{"formula": "MoWGeSi", "sg": "#25", "xc": "GGA-PBEsol", "ρ(300 K) [μΩ cm]": 18}
{"formula": "B2 AlIr", "sg": "#221", "xc": "optB86b-vdW", "mean atomic volume [Å3/atom]": 14}
{"formula": "Li3Sb", "sg": "Fm-3m", "case": "+1.6% biaxial strain in the (001) plane, other dimensions held", "xc": "GGA-PBEsol", "electron effective mass m* [mₑ]": 0.36}
{"formula": "AlCaSiH", "sg": "#156", "xc": "HSE06@PBE", "theoretical minimum direct band gap [eV]": 1.686}
{"formula": "Pd2InSb", "sg": "#187", "xc": "GGA-PBEsol", "electronic density of states near the Fermi level (within about 0.2 eV) [states/eV per atom]": 0.488, "mean carrier speed at the Fermi energy [10⁵ m/s]": 7.319, "isotropic shear modulus μ (Hill approximation) [GPa]": 29.80, "VRH-averaged elastic modulus E [GPa]": 82.58, "elastic tensor component C11 [GPa]": 140.5, "elastic tensor component C12 [GPa]": 118.0}
{"formula": "stannic oxide", "sg": "#122", "xc": "GGA-PBEsol", "isotropic shear modulus μ (Hill approximation) [GPa]": 5.44, "VRH-averaged elastic modulus E [GPa]": 14.33, "elastic tensor component C11 [GPa]": 34.61, "elastic tensor component C12 [GPa]": 1.66, "elastic tensor component C13 [GPa]": 10.60, "experimental value": "SnO2 (P42/mnm): shear modulus = 98 GPa (polycrystal, ultrasonic), Young's modulus = 263 GPa (298 K)"}
{"formula": "HfSiC2", "sg": "#115", "xc": "LAK", "isotropic shear modulus μ (Hill approximation) [GPa]": 60.68, "VRH-averaged elastic modulus E [GPa]": 162.9, "elastic tensor component C11 [GPa]": 327.3, "elastic tensor component C12 [GPa]": 58.63, "elastic tensor component C13 [GPa]": 119.7}
{"formula": "WC-type zirconium monosulfide", "sg": "#187", "xc": "GFN1-xTB (tight binding)", "electronic density of states near the Fermi level (within about 0.2 eV) [states/eV per atom]": 1.411, "mean carrier speed at the Fermi energy [10⁵ m/s]": 0.634}
{"formula": "ScTaO4", "sg": "I-4m2", "xc": "GGA-PBE", "remark": "doubtful", "electron effective mass m* [mₑ]": 0.50}
{"formula": "SnSiO4", "sg": "#65", "xc": "r²SCAN", "mean atomic volume [Å3/atom]": 10}
{"formula": "lanthanum platinum borocarbide", "sg": "#139", "xc": "r²SCAN", "mean atomic volume [Å3/atom]": 14}
{"formula": "cubic boron arsenide", "case": "-1.5% biaxial strain in the (001) plane", "xc": "r²SCAN", "theoretical band gap Eg [eV]": 1.2, "experimental value": "unstrained BAs (zincblende, F-43m): band gap = 1.82 eV"}
{"formula": "CuRh", "sg": "#156", "xc": "r²SCAN", "mean atomic volume [Å3/atom]": 13}
{"formula": "AgZn2La3", "sg": "#164", "xc": "r²SCAN", "ΔEf [eV/atom]": -0.3}
{"formula": "AlB2-type zirconium diboride", "case": "+1.6% uniaxial strain along [11-20]", "xc": "r²SCAN", "λe-ph": 0.130, "mean free path of electrons at 300 K [nm]": 45.38}
{"formula": "NiAs-type cobalt arsenide", "xc": "GGA-PBEsol", "electronic density of states near the Fermi level (within about 0.2 eV) [states/eV per atom]": 0.620, "mean carrier speed at the Fermi energy [10⁵ m/s]": 5.010, "isotropic shear modulus μ (Hill approximation) [GPa]": 83.11, "VRH-averaged elastic modulus E [GPa]": 216.9, "elastic tensor component C11 [GPa]": 268.6, "elastic tensor component C12 [GPa]": 156.5}
{"formula": "CuAlTe2", "sg": "R-3m", "xc": "SevenNet-l3i5 (machine-learned potential)", "ΔEf [eV/atom]": -0.1}
{"formula": "cubic zirconium monocarbide", "case": "at 4 GPa", "xc": "GGA-PBEsol", "mean atomic volume [Å3/atom]": 13, "experimental value": "ZrC (Fm-3m) at ambient pressure: volume = 12.98 Å³/atom (298 K, diffraction)"}
{"formula": "calcium cyanamide", "sg": "#166", "case": "+1.6% biaxial strain in the (0001) plane", "xc": "GGA-PBE", "theoretical band gap Eg [eV]": 3.5}
{"formula": "Ir3Hf", "sg": "#221", "xc": "GGA-PBE", "remark": "without LO-TO splitting", "highest optical phonon frequency at Γ [cm^-1]": 170}
{"formula": "NaCl-type calcium selenide", "case": "-3% biaxial strain in the (001) plane", "xc": "AM05", "direction-averaged hole mass mh (harmonic mean) [mₑ]": 0.368}
{"formula": "Hf2Ge", "sg": "I4/mcm", "case": "-0.75% biaxial strain in the (001) plane", "xc": "SevenNet-l3i5 (machine-learned potential)", "strain energy [meV per atom]": 1.692, "average of the two in-plane principal stresses (tension taken as positive) [GPa]": -1.856}
{"formula": "CuIrW2", "sg": "#25", "xc": "GGA-PBEsol", "compression modulus [GPa]": 308}
{"formula": "TiTaNb2N4", "sg": "P4mm", "case": "on the lattice of HfTaNb2N4", "xc": "r²SCAN", "electronic density of states near the Fermi level (within about 0.2 eV) [states/eV per atom]": 0.458}